Simulation summary

K2TaBiO6 (P4/mmm, #123), keeping the K2TaNbO6 lattice by DFT-r2SCAN => density of states within about 0.2 eV of the Fermi level 0.058 states/eV per atom
rutile hafnium oxide by DFT-PBE => computed smallest direct gap 3.926 eV; vs observed: HfO2 (phase not stated): smallest direct gap = 5.9 eV
2H-barium manganite (P63/mmc, #194), +1.5% equibiaxial strain in (0001) by MACE-MPA-0 (machine-learned potential) => volume 15 Å³/atom; vs observed: unstrained BaMnO3 (P63/mmc): volume = 13.54 Å³/atom (diffraction)
Ti3Cr3S (Cm, #8), +2.4% equibiaxial strain in (010) by vdW-DF-cx => computed band gap 0.0 eV
CaSnZn2O4 (C2/m, #12) by DFT-PBE => volume 13 Å³/atom
RbTaO3 (rubidium tantalate) (R3m, #160) by DFT-HSE06 => computed band gap 3.9 eV
SrCaSn2O6 (I-42m, #121) by MACE-MPA-0 (machine-learned potential) => volume 13 Å³/atom
fluorite magnesium fluoride by PET-OMAD-S (machine-learned potential) => volume 10 Å³/atom; vs observed: MgF2 (P42/mnm): volume = 10.73 Å³/atom (diffraction)
Si5Ge3 (P-43m, #215), at p = 0.5 GPa by PET-MAD-S 1.6 (machine-learned potential) => volume 21 Å³/atom
ScInN2 (P4/mmm, #123), +3% uniaxial deformation along [001], cell otherwise fixed by DFT-PBEsol (remark: without LO-TO splitting) => top optical phonon 456 cm-1
GeSb2S4 (R3m, #160), [11-20] axis strained uniaxially by +1.5% by DFT (LDA) => volume 22 Å³/atom
GeBi2Sb2S7 (P3m1) by PBE0@PBE => computed smallest direct gap 1.440 eV
Sr2ZrSnO6 (Pmm2, #25) by MACE-MPA-0 (machine-learned potential) => volume 14 Å³/atom
MgPt (R-3m) by WC => density of states within about 0.2 eV of the Fermi level 0.439 states/eV per atom, mean Fermi velocity 8.061 10⁵ m/s
SnPtS4 (P2/m, #10), keeping the TiPtS4 lattice by r2SCAN+rVV10 => mean electron mass 0.61 m_e
ZrNbN2 (P-6m2, #187), +0.5% equibiaxial strain in (0001) by DFT-PBEsol => lattice constant a 3.057 Å, lattice constant c 5.500 Å, density 7.912 g/cm³, mean distance to the nearest neighbour 2.220 Å, shortest distance from Zr to its first shell of neighbours 2.274 Å, longest distance from Zr to its first shell of neighbours 2.274 Å